DFT results

formula & symmetry & case & method & remark & result & measured \\
\hline
body-centered cubic Au & - & Co(Au), doped with 1.85% cobalt & r²SCAN & doubtful & D(E) averaged from about 0.4 eV below to about 0.4 eV above E_F 0.299 states/eV per atom; spin polarisation near the Fermi level -0.91 % & - \\
HfCuZn & P-62m & (10-10) surface, 5.8 Å film & GGA-PBEsol & - & D(E) averaged from about 0.2 eV below to about 0.2 eV above E_F 1.023 states/eV per atom & - \\
NiAs-type AlAs & P63/mmc & Ge substituting for Al, 1 in 24 & PET-MAD-S 1.6 (machine-learned potential) & - & substitution energy E_sub 1.35 eV & - \\
rhombohedral PS₂Zr₂ & #166 & - & rVV10 & - & bulk elastic modulus 53 GPa & - \\
tetragonal MoNb₄ (101) surface & #87 & 8.8 Å slab & r²SCAN & - & average nearest-neighbor distance ⟨d_NN⟩ 2.654 Å; film thickness (nucleus to nucleus) 7.868 Å; smallest interatomic separation 2.541 Å & - \\
orthorhombic CoNi₅Si₆Zr & #35 & - & LDA & doubtful: it includes the strain energy of another functional's geometry & enthalpy of mixing ΔH_mix from the P6/mmm end members ZrCo₆Si₆ and ZrNi₆Si₆ 2.112 meV per atom & - \\
Co2Ga2Ge & P-3m1 & (10-10) surface, 3.4 Å film & WC & - & D(E) averaged from about 0.2 eV below to about 0.2 eV above E_F 0.855 states/eV per atom & - \\
monoclinic HfSe₂Te₂Zr & #6 & sheet, layer count 4 & rVV10 & doubtful & work function Φ 5.07 eV & - \\
triclinic Bi₆S₂Se₄Te₃ & #2 & - & r2SCAN-L & doubtful: it includes the strain energy of another functional's geometry & E_f -0.34 eV atom⁻¹ & - \\
Y3Cu2 & Cmmm & (100) surface, 6.6 Å film & MS0 & - & D(E) averaged from about 0.2 eV below to about 0.2 eV above E_F 1.372 states/eV per atom & - \\
hexagonal IrScSn (10-10) surface & #189 & 19.5 Å slab & GGA-PBEsol & - & surface formation energy 1.67 J/m^2 & - \\
orthorhombic Ga₅InP₆ & #25 & V(P)⁰ (site 1 of 4), 24-atom supercell, referenced to the pure elements & GGA-PBEsol & doubtful & ΔE_f 3.40 eV & - \\
rhombohedral As₃La₈PS₄ & #166 & Asᵢ⁰, 32-atom supercell, referenced to the pure elements & HSE & doubtful: it includes the strain energy of another functional's geometry & ΔE_f 1.27 eV & - \\
trigonal CMoV & #156 & - & r²SCAN & - & lattice constant a 2.970 Å; c-axis lattice parameter 4.562 Å; mass density 7.572 g/cm³; average nearest-neighbor distance ⟨d_NN⟩ 2.050 Å; smallest interatomic separation 2.020 Å & - \\
SrPdIn & Pnma & (001) surface, 4.2 Å film & r²SCAN & - & work function Φ 2.51 eV & - \\
tetragonal AuBr₄Fr₅ (100) surface & #139 & 10.3 Å slab & r²SCAN & - & surface formation energy 0.18 J/m^2 & - \\
cubic SrTl & #221 & - & HSE & - & D(E) averaged from about 0.2 eV below to about 0.2 eV above E_F 0.481 states/eV per atom; average band velocity magnitude at E_F 9.587 10⁵ m/s & - \\
trigonal Ca₂Ga₆La & #162 & V(Ca)⁰, 54 atoms per supercell & LDA & doubtful: the cells may differ in a second way, such as a distortion that only some of them made, so their differences needn't come from the stated change & D(E) averaged from about 0.4 eV below to about 0.4 eV above E_F 0.498 states/eV per atom & - \\
V3Ag2 & I4/mmm & (110) surface, 6.4 Å film & r2SCAN+SOC & - & theoretical band gap 0.00 eV & - \\
orthorhombic GeHfPt & #62 & Ptᵢ⁰, 24-atom supercell, referenced to the pure elements & vdW-DF3-opt1 & doubtful: it includes the strain energy of another functional's geometry & ΔE_f 4.05 eV & - \\
orthorhombic FeNbO₆Pb₂ & #38 & V(O)⁰ (next to 2 Fe), 30-atom supercell, referenced to the pure elements & r²SCAN & not the ground state; doubtful: it includes the strain energy of another functional's geometry & ΔE_f 3.81 eV & - \\
monoclinic AlAsGa₃P₃ & #6 & - & r²SCAN & - & G_H 53.24 GPa; Young's modulus (Voigt–Reuss–Hill average) 132.0 GPa; VRH Poisson's ratio 0.240; Vickers hardness H_V from an empirical formula 8.039 GPa; polycrystalline longitudinal elastic wave velocity v_l 6.228 km/s; transverse wave speed c_T in a polycrystalline solid 3.643 km/s & - \\
tetragonal IrMgZn₂ & #139 & - & MACE-MPA-0 (machine-learned potential) & - & lowest zone-center optical phonon frequency (negative if imaginary) 108.4 1/cm & - \\
rhombohedral Ba₂Ga₂SrZn₂ (11-20) surface & #166 & 6.7 Å slab & GGA-PBEsol & - & surface formation energy 0.67 J/m^2 & - \\
orthorhombic AgBC₄N₂P₂ & #35 & - & TPSS & - & m_h* (harmonic average over directions) 1.839 m_0 & - \\
Zr2Ti3Ni2 & C2/m & - & r2SCAN+rVV10 & - & E_f -0.22 eV atom⁻¹ & - \\
SiO2 & Pmma & neutral Si vacancy (site 2 of 2), 36-atom cell, Si-rich & GGA-PBEsol & - & ΔE_f 16.35 eV & - \\
monoclinic Fe₂K₂O₅Rb₄ & #8 & In(Fe) (site 1 of 2), 1/4 substitution & DSH & doubtful & theoretical maximum bandgap in the neighbourhood of the Fermi energy 1.400 eV & - \\
orthorhombic Al₃As₄Ga₂Sb (010) surface & #44 & 4.1 Å slab & GGA-PBEsol & - & VBM depth below vacuum 4.97 eV & - \\
tetragonal Co₂Ni (101) surface & #141 & 10.3 Å slab & EV93 & - & D(E) averaged from about 0.2 eV below to about 0.2 eV above E_F 1.070 states/eV per atom; spin polarisation near the Fermi level -78.33 %; highest spin moment of any atom 1.950 μB & - \\
rhombohedral AlCaGa₂Pd₄ & #166 & V(Pd)⁰ (14-fold site), 32 atoms per supercell & r2SCAN+rVV10+SOC & - & D(E) averaged from about 0.4 eV below to about 0.4 eV above E_F 0.341 states/eV per atom & - \\
orthorhombic Cd₅SeTe₄ (100) surface & #44 & 9.1 Å slab & HISS & - & theoretical band gap 2.48 eV & bulk Cd5SeTe4 (alloy, F-43m): band gap = 1.43 eV (photoluminescence) \\